1. triclinic Al3Na2AsTe4 (space group P1, no. 1): HSEsol magnetic moment 0.00 μ_B/atom
2. rhombohedral NiAgCl3 (space group R3c, no. 161): r2SCAN maximum local magnetic moment 1.55 μ_B, magnetic polarization J 0.00 T, energy of the lowest non-ferromagnetic order relative to the ferromagnetic state -109 meV per magnetic atom
3. orthorhombic ZnNH (space group Pmn2_1, no. 31): the Wannier-Mott model (on r2SCAN's masses and permittivity) (remark: by the Wannier-Mott model) calculated electron–hole binding energy counted in the optical gap E_opt 0.09 eV
4. monoclinic AgAlS2O8 (space group C2/m, no. 12): AFQMC on cohesion (with the RPA's size correction) auxiliary-field QMC cohesive energy E_coh 4.58 eV per atom, proportion of the cohesion energy arising from correlation effects 44 %
5. tetragonal AuTl2SbSe4 (space group I-42m, no. 121): HSE06 calculated band gap 0.89 eV
6. Cs2NaAlF6 (space group Fm-3m): r2SCAN ρ_calc 4.49 g/cm³, cohesion energy 4.56 eV per atom
7. orthorhombic MnLi2GeO4 (space group Pmn2_1, no. 31): r2SCAN+U magnetic moment 0.00 μ_B/atom
8. orthorhombic HfK2F6 (space group Cmcm, no. 63): PBE enthalpy of formation -3.40 eV per atom
9. cubic IrSeI (space group F-43m, no. 216): G0W0 with spin-orbit coupling calculated band gap 1.66 eV
10. orthorhombic ordered Na0.5Li0.5BaAs (space group Ibam, no. 72): r2SCAN magnetic moment 0.00 μ_B/atom
11. WZn3 (space group Pm-3m): r2SCAN ρ_calc 11.31 g/cm³, signed distance to the hull of all other phases (positive above) 110 meV atom⁻¹, cohesion energy 2.99 eV per atom, N(E_F) 0.20 per eV per atom
12. NpAsTe (space group P21/m): r2SCAN enthalpy of formation -1.17 eV per atom
13. TiReGe (space group P4/nmm): r2SCAN volume per atom 15.9 Å^3/atom
14. VSiO3 (space group R-3): r2SCAN linear response θ_CW (linear response) -1807 K, spin-wave speed c from linear-response exchange parameters 90.4 km s⁻¹
15. rhombohedral Fe3Ge4As3 (space group R-3m, no. 166): r2SCAN enthalpy of formation 0.12 eV per atom
16. orthorhombic InNi2La2 (space group Cmmm, no. 65): r2SCAN volume per atom 23.1 Å^3/atom
17. tetragonal Zn2CuKS3 (space group P4_2/mmc, no. 131): r2SCAN volume per atom 20.9 Å^3/atom
18. rhombohedral Ag2Lu2CaS5 (space group R3m, no. 160): r2SCAN enthalpy of formation -1.68 eV per atom
19. CsFeGeO4 (space group I-4): r2SCAN volume per atom 19.6 Å^3/atom
20. monoclinic ordered SrHf0.5Ti0.5O3 (space group P2_1/c, no. 14): r2SCAN+U enthalpy of formation -3.59 eV per atom
21. hexagonal Zn3Ta4 (space group P6/mmm, no. 191): r2SCAN volume per atom 15.9 Å^3/atom
22. tetragonal TcEuH8 (space group P4/nnc, no. 126): r2SCAN ρ_calc 4.96 g/cm³, signed distance to the hull of all other phases (positive above) 78 meV atom⁻¹, cohesion energy 2.90 eV per atom, N(E_F) 0.34 per eV per atom
23. tetragonal MgKSb (space group P4/nmm, no. 129): r2SCAN+rVV10 ρ_calc 3.27 g/cm³, signed distance to the hull of all other phases (positive above) -128 meV atom⁻¹, cohesion energy 2.59 eV per atom
24. rhombohedral AgAsSe2 (space group R3m, no. 160): r2SCAN+rVV10 volume per atom 23.2 Å^3/atom [observed: AgAsSe2 (R-3m): volume = 22.54 Å³/atom (diffraction)]
25. La2BiTeI (space group R3m): r2SCAN+rVV10 magnetic moment 0.00 μ_B/atom
26. orthorhombic Tc2YNaO6 (space group Pmc2_1, no. 26): a switching path (energies and Berry phases in r2SCAN) intrinsic coercive electric field E_c 45.9 MV/cm
27. cubic AlFeNi2 (space group Fm-3m, no. 225): r2SCAN ρ_calc 7.17 g/cm³, signed distance to the hull of all other phases (positive above) 48 meV atom⁻¹, cohesion energy 4.74 eV per atom, N(E_F) 0.96 per eV per atom
28. tetragonal Pd2RaAs2 (space group I4/mmm, no. 139): r2SCAN ρ_calc 8.27 g/cm³, cohesion energy 3.83 eV per atom, N(E_F) 0.639 per eV per atom
29. monoclinic CrAlLi2S4 (space group P2/m, no. 10): PBE enthalpy of formation -1.13 eV per atom
30. BaBeSi2Te6 (space group C2): HSEsol magnetic moment 0.00 μ_B/atom
31. tetragonal AlCuSi2N4 (space group I-4, no. 82): r2SCAN magnetic moment 0.00 μ_B/atom
32. monoclinic Ta2LaO6 (space group C2/c, no. 15): r2SCAN (remark: the magnetic order is undecided) magnetic moment 0.00 μ_B/atom